GGA-PBE predicts that the (0001) facet of tin(IV) oxide (SnO2) (P3221) (film 12.5 angstroms in thickness) has an ionization potential of 7.15 eV. In experiments on SnO2 (rutile, P42/mnm), the ionisation energy is 8.5 eV.

LDA gives an atomically thin sheet of Mo2S2SeTe (remark: doubtful) an ionization potential of 5.02 eV.

optB88-vdW predicts that an atomically thin sheet of In2SeS (R3m) (3 layers thick) (remark: doubtful) has an ionization potential of 5.85 eV.

GGA-PBE predicts that a (010)-oriented BaNCSCl surface (P21/m) (film 7.0 angstroms in thickness) has an ionization potential of 5.54 eV.

r²SCAN gives a (100)-oriented CdBaAsF surface (P4/nmm) (film 4.4 angstroms in thickness) an ionization potential of 3.72 eV.

HSEsol predicts that an atomically thin sheet of SnSSe (P3m1) (5 layers thick) (remark: doubtful) has an ionization potential of 6.77 eV.

HSE gives the (010) surface of Sn2SiGe3 (Cm) (4.3 Å film, hydrogen-capped) an ionization potential of 5.40 eV.

GGA-PBEsol gives a (010)-oriented MgCaC2N4 surface (C2/m) (film 5.2 angstroms in thickness) an ionization potential of 4.48 eV.

LDA gives a sheet of HfPt2S6 an ionization potential of 6.27 eV.

GGA-PBE gives the (110) surface of SiO2 (I-4) (6.3 Å film) an ionization potential of 8.13 eV. When SiO2 (amorphous) is measured, the ionisation energy is 9.4 eV.

r²SCAN gives a (11-20)-oriented AlGaN2 surface (P3m1) (film 9.5 angstroms in thickness) an ionization potential of 5.98 eV.

LDA gives an atomically thin sheet of 1T-hafnium(IV) selenide (P-3m1) (4 layers thick) an ionization potential of 5.62 eV.

GGA-PBE predicts that Tl substituting for Cd in a sheet of CdI2 (1 in 12) has an ionization potential of 5.83 eV.

vdW-DF-cx gives the (110) facet of cubic diamond (carbon) (H-passivated thin film, t = 13.8 Å) an ionization potential of 3.12 eV.

optB86b-vdW predicts that an atomically thin sheet of silver(I) nitrite (AgNO2) (Imm2) (3 layers thick) has an ionization potential of 6.65 eV.

HSE predicts that an atomically thin sheet of InSbTeSe2 (remark: doubtful) has an ionization potential of 5.89 eV.

GGA-PBE gives the (11-20) facet of barium carbonate (BaCO3) (R3m) (film 10.8 angstroms in thickness) an ionization potential of 5.10 eV.

GGA-PBEsol predicts that a (100)-oriented SrSbBr surface (Fdd2) (film 4.9 angstroms in thickness) (remark: doubtful: the cells may differ in a second way, such as a distortion that only some of them made, so their differences needn't come from the stated change) has an ionization potential of 4.11 eV.

revTPSS gives the (11-20) surface of CsRbH2 (R-3m) (10.7 Å film) an ionization potential of 3.16 eV.

r²SCAN gives a (110)-oriented zinc-blende aluminum monophosphide surface (F-43m) (film 11.6 angstroms in thickness) an ionization potential of 5.97 eV.

TPSS predicts that an atomically thin sheet of GaInSe2 has an ionization potential of 5.96 eV.

HSEsol predicts that the (110) facet of indium monophosphide (InP) (film 8.3 angstroms in thickness) has an ionization potential of 5.69 eV. In the lab, it shows an ionisation energy of 5.69 eV ((110) face, photoelectric threshold).

GGA-PBE gives a (11-20)-oriented MgLiH3 surface (R3c) (film 9.9 angstroms in thickness) an ionization potential of 5.40 eV.

vdW-DF-cx gives a (11-20)-oriented ZnCdS2 surface (R3m) (film 7.9 angstroms in thickness) an ionization potential of 6.10 eV.